DFT results

Task: estimate the r2SCAN result for GaIn3ScN5 (space group No. 160).
Answer: V/N 14.5 Å3/atom

Task: estimate the r²SCAN+rVV10 result for Pt2SrBaTe2 (space group No. 44).
Answer: V/N 27.4 Å3/atom

Task: estimate the r2SCAN result for AuNb2 (space group No. 140).
Answer: V/N 18.3 Å3/atom

Q: What does r2SCAN give for monoclinic NbAlO4?
A: The V/N is 11.7 Å3/atom.

Task: estimate the PBEsol result for BiRu2Sc (space group No. 225).
Answer: V/N 16.6 Å3/atom

Q: What does r2SCAN give for Hg3Zn2STe4 (space group No. 8)?
A: The V/N is 30.8 Å3/atom.

Q: What does r2SCAN give for BaTe (space group No. 221)?
A: The V/N is 38.2 Å3/atom.
Experiment gives BaTe (Fm-3m) a volume of 42.62 Å³/atom (diffraction).

Task: estimate the r2SCAN result for BaScCuTe3 (space group P21/m).
Answer: V/N 30.9 Å3/atom

Task: estimate the PBEsol+SOC result for InAu6 (space group No. 148).
Answer: V/N 17.5 Å3/atom

Q: What does EAM (force field) give for Pt4Ni2Fe (space group No. 71)?
A: The V/N is 13.1 Å3/atom.

Q: What does MACE-MPA-0 (machine-learned potential) give for Ag5CuAu2 (space group No. 139)?
A: The V/N is 17.3 Å3/atom.

Q: What does PET-OMat-S (machine-learned potential) give for Ga4InAlRb4 (space group No. 44)?
A: The V/N is 32.8 Å3/atom.

Task: estimate the HSE06 result for Mg2Hg2SSe3 (space group No. 8).
Answer: V/N 27.0 Å3/atom

Task: estimate the rVV10 result for Mo2NbS2Se4 (space group No. 8).
Answer: V/N 20.8 Å3/atom

Q: What does r2SCAN give for MoWNi6Ga4 (space group I4/mmm)?
A: The V/N is 12.2 Å3/atom.

Task: estimate the EAM (force field) result for Ag5Au (space group No. 189).
Answer: V/N 17.0 Å3/atom

Q: What does PBEsol give for K4I3Cl (space group No. 221)?
A: The V/N is 40.0 Å3/atom.

Q: What does PBEsol give for In3AlNPAs2 (space group No. 25)?
A: The V/N is 22.5 Å3/atom.

Task: estimate the PET-OMat-S (machine-learned potential) result for Ba2Zn (space group I4/mmm).
Answer: V/N 43.8 Å3/atom

Q: What does r²SCAN+D3(BJ) give for MoZrHfS6 (space group No. 149)?
A: The V/N is 20.5 Å3/atom.

Q: What does PBEsol give for orthorhombic VBaS3?
A: The V/N is 20.8 Å3/atom.
In the lab, it shows a volume of 21.73 Å³/atom (diffraction).

Q: What does r2SCAN give for Ag2Y2Te3Se (space group No. 164)?
A: The V/N is 27.9 Å3/atom.

Task: estimate the MEAM (force field) result for Ni3CoFe (space group No. 107).
Answer: V/N 11.2 Å3/atom

Q: What does r2SCAN give for Ga2InAl3Rb4 (space group No. 44)?
A: The V/N is 32.0 Å3/atom.

Q: What does SevenNet-0 (machine-learned potential) give for lukechangite-(Ce) (Ce2Na3C4O12F)?
A: The V/N is 11.8 Å3/atom.
In experiments on it, the volume is 11.51 Å³/atom (diffraction).

Q: What does PBEsol give for PtCo8RhNi (space group No. 8)?
A: The V/N is 11.3 Å3/atom.

Task: estimate the MACE-MPA-0 (machine-learned potential) result for W2BiNaO8 (space group No. 12).
Answer: V/N 14.3 Å3/atom

Task: estimate the PBEsol result for MgScZr2 (space group P4mm).
Answer: V/N 22.4 Å3/atom

Task: estimate the r²SCAN+rVV10 result for Sn3SSe5 (space group No. 157).
Answer: V/N 25.8 Å3/atom

Q: What does SevenNet-l3i5 (machine-learned potential) give for MoRhCo2 (space group P3m1)?
A: The V/N is 13.1 Å3/atom.

Q: What does r2SCAN give for Cu7Ag2 (space group No. 12)?
A: The V/N is 12.8 Å3/atom.

Q: What does PET-OMat-S (machine-learned potential) give for Sc2TaV5Ru8 (space group I4/mmm)?
A: The V/N is 14.6 Å3/atom.